Simulation summary

Task: estimate the SevenNet-l3i5 (machine-learned potential) result for Ba2ZrPbO6 (P4/mmm).
Answer: volume 15.9 Å³ per atom

Task: estimate the MACE-MPA-0+D3(BJ) (machine-learned potential) result for LuAlO3 (R32, No. 155).
Answer: volume 10.9 Å³ per atom

Task: estimate the PBEsol result for ordered Hf0.2Zr0.6Ti0.2N (Cm, No. 8) (+2.4% [001] uniaxial strain).
Answer: first-shell N bond distance (max.) 2.342 Å and avg. transverse strain ε_T -0.685 %

Task: estimate the PBE result for Ta3VO10 (Pm, No. 6) (+2% biaxial strain in (001), no Poisson relaxation) (remark: doubtful).
Answer: electron effective mass m* 3.80 mₑ

Task: estimate the PBE result for HfNb3O8 (Pmmm) (+0.8% biaxial strain in the (001) plane).
Answer: volume 12.4 Å³ per atom

Q: What does rev-vdW-DF2 give for Si2C3 (Imma, No. 74) (under 3 GPa) (remark: doubtful: the k-mesh, or the interpolation on it, may be too coarse)?
A: The near-Fermi-level density of states (DOS, window half-width ≈ 0.2 eV) is 0.238 states/eV per atom.

Task: estimate the r2SCAN+D3(BJ) result for AlB3N4 (Imm2, No. 44).
Answer: volume 10.1 Å³ per atom

Task: estimate the MACE-MPA-0 (machine-learned potential) result for Ga2AlPAs2 (Pm, No. 6) (remark: without LO-TO splitting).
Answer: highest phonon wavenumber at q = 0 (without LO–TO splitting) 390 1/cm

Q: What does HSE06 give for RuS2 (P63/mmc)?
A: The calculated energy gap is 0.00 eV.
As measured, RuS2 (laurite, Pa-3) has a band gap of 1.4 eV (approximate value).

Q: What does PBEsol give for rock salt LaSb?
A: The incompressibility is 57 GPa.
In the lab, it shows a bulk modulus of 71.5 GPa.

Q: What does LDA give for an atomically thin sheet of NbZrS2Te2 (-2.4% in-plane biaxial strain)?
A: The near-Fermi-level density of states (DOS, window half-width ≈ 0.2 eV) is 0.590 states/eV per atom.

Task: estimate the optB88-vdW result for fluorite-type CoSi2 (Fm-3m).
Answer: wavenumber of the lowest-lying optical phonon at the Brillouin zone centre (negative if imaginary) 314.4 1/cm

Task: estimate the PBE+U result for SrCrOF4 (Fdd2).
Answer: magnetic moment 0.29 μB per atom

Q: What does rev-vdW-DF2 give for KLiTe (P4/nmm, No. 129) (biaxially strained by +3% in the (001) plane)?
A: The E_strained − E_unstrained is 5.926 meV/atom and the mean in-plane stress (negative in compression) is 1.055 GPa.

Task: estimate the PBE result for Sc3AlO6 (Cm, No. 8).
Answer: ΔH_f -3.32 eV/atom

Q: What does TPSS give for simple cubic Ge?
A: The incompressibility is 87 GPa.
Experimentally, Ge (diamond, Fd-3m) has a bulk modulus of 75 GPa (single crystal, adiabatic).

Q: What does MACE-MPA-0 (machine-learned potential) give for rhombohedral BiFeO3 (R3c, No. 161) (+1% [0001] uniaxial strain) (remark: not the ground state)?
A: The volume is 13.2 Å³ per atom.
When unstrained BiFeO3 (R3c) is measured, the volume is 12.40 Å³/atom (10 K, diffraction).

Task: estimate the PBEsol result for FePdB2 (I-4m2).
Answer: volume 8.9 Å³ per atom

Q: What does r²SCAN give for Cs2Fe4GeO9 (C2, No. 5)?
A: The maximum local spin moment is 3.900 μB.

Task: estimate the PBEsol result for 4H-Si.
Answer: θ_D from the mean sound velocity 620.9 K
Experimentally, Si (phase not stated) has a Debye temperature of 625 K (100 to 300 K, calorimetric, chosen to fit specific heat at 100-300 K).

Q: What does PBEsol give for ordered Zr0.25Hf0.25Ti0.5Si (Pmmm, No. 47)?
A: The near-Fermi-level density of states (DOS, window half-width ≈ 0.2 eV) is 0.506 states/eV per atom.

Q: What does PBE give for Pb3ZrTi2S9 (P-3m1, No. 164) (remark: doubtful: the gap is so narrow that the bands may be crossed or inverted)?
A: The calculated energy gap is 0.05 eV.

Task: estimate the AM05 result for ordered InSb0.75P0.25 (P-43m, No. 215).
Answer: Vickers hardness predicted by an empirical model 3.503 GPa, polycrystalline longitudinal elastic wave velocity v_l 3.727 km/s, v_t (polycrystal) 2.058 km/s and θ_D from the mean sound velocity 214.1 K

Task: estimate the CHGNet 0.3.0 (machine-learned potential) result for InSbNi2O6 (R3) (remark: without LO-TO splitting).
Answer: highest phonon wavenumber at q = 0 (without LO–TO splitting) 575 1/cm
Experimentally, it has a highest zone-centre phonon of 702 cm⁻¹ (single crystal, 300 K, polarized Raman scattering).